Calculated properties

YLaRb2Te4 (P2/m, monoclinic); TASK (remark: doubtful); average electron effective mass 0.64 m_e
Cd3S2Se (C2/c, monoclinic); DFT (r2SCAN); frequency of the lowest Γ-point optical mode (negative values denote imaginary frequencies) -36.27 cm⁻¹
Al4Sc5Y (P4/mmm, tetragonal); r²SCAN+D3(BJ)-ATM (remark: doubtful: the average over energy may be far from the value at the Fermi level itself, and can even change the other way); near-Fermi-level density of states (DOS, window half-width ≈ 0.2 eV) 0.661 states/eV per atom
PbZn3TeSSe2 (Cm); hybrid DFT (HSE06); calculated band gap 1.8 eV
AgLi2AsS4 (I-42m, tetragonal); HSE03+SOC; calculated minimum direct band gap 2.729 eV
GaGeP (P3m1, trigonal), +1.5% shear strain between [0001] and [11-20]; DFT-PBEsol; frequency of the lowest Γ-point optical mode (negative values denote imaginary frequencies) 60.27 cm⁻¹
B2 SrO; DD-r²SCANH; calculated minimum direct band gap 5.388 eV; vs experimental value: SrO (Fm-3m): smallest direct gap = 5.79 eV (at X, at an unstated temperature, by optical measurements, on a single crystal)
Zr2N (R-3m, rhombohedral); OFR2; cell volume per atom 16 Å³/atom